Formula & Space group & System & Theory & Remark & Result & measured \\
\hline
AlCuTe2 & Ama2, no. 40 & - & WC & - & calculated band gap Eg 0.00 eV & AlCuTe2 (I-42d): band gap 2.06 eV \\
Nd2AlNO3 & I4mm & - & HSE12s & - & largest local spin magnetic moment μ_spin 2.855 μ_B & - \\
C5H5Br2N & Pca21, no. 29 & - & optB86b-vdW & - & atomic volume 12.9 Å^3/atom & volume 13.58 Å³/atom (297 K, diffraction) \\
Ti6C3N2 & C2/m, no. 12 & - & PBEsol & - & near-Fermi-level density of states (DOS, window half-width ≈ 0.4 eV) 0.351 states/eV per atom & - \\
ZnMnB & Cmmm, no. 65 & - & HSE06 & doubtful: it relaxed to a cell whose proportions differ from the given one's by over 8% & near-Fermi-level density of states (DOS, window half-width ≈ 0.2 eV) 0.285 states/eV per atom; spin polarisation in the vicinity of the Fermi level -31.76 %; largest local spin magnetic moment μ_spin 3.522 μ_B & - \\
Sn4Ag3Co5Zr4 & P-43m, no. 215 & - & PBEsol & - & c44 61.21 GPa; largest local spin magnetic moment μ_spin 1.279 μ_B; Poisson's ratio (Hill) 0.397 & - \\
ZnBeO2 & I-42d, no. 122 & - & MACE-MPA-0 (machine-learned potential) & - & G_VRH 76.98 GPa; polycrystalline Young's modulus (Hill) 198.1 GPa; c11 232.5 GPa; c12 126.7 GPa; c13 124.5 GPa; c33 186.3 GPa & - \\
Ga2FeMgCa & P4/mmm, no. 123 & - & r²SCAN & not the ground state; doubtful: it includes the strain energy of another functional's geometry & ΔEf -0.09 eV atom⁻¹ & - \\
C4H15B11Br6Si & P-1, no. 2 & - & PBEsol+D3 & - & conduction-band effective mass 1.07 mₑ & - \\
C12H30I4N2 & C2/m, no. 12 & at 6 GPa & WC & doubtful & direction-averaged hole mass mh (harmonic mean) 2.112 mₑ & - \\
β-As2Te3 & R-3m & +1.5% biaxial strain in the (0001) plane & HSE06+D3 & - & a 4.084 angstrom; unit-cell parameter c 28.78 angstrom; density 6.383 g cm⁻³; mean NN distance 2.851 angstrom; d_min(Te–first shell) 2.821 angstrom; longest Te–neighbour distance in the first coordination sphere 2.971 angstrom & unstrained As2Te3 (R-3m): a = 4.047, c = 29.492 Å (300 K, powder diffraction); unstrained As2Te3 (monoclinic, C2/m): density 6 g/cm³ (single crystal, 293 K) \\
Mn2CoGe & F-43m & at 8 GPa & LDA & - & near-Fermi-level density of states (DOS, window half-width ≈ 0.2 eV) 0.869 states/eV per atom; average electron speed at the Fermi level 1.323 10⁵ m/s; spin polarisation in the vicinity of the Fermi level 86.32 %; largest local spin magnetic moment μ_spin 2.350 μ_B & - \\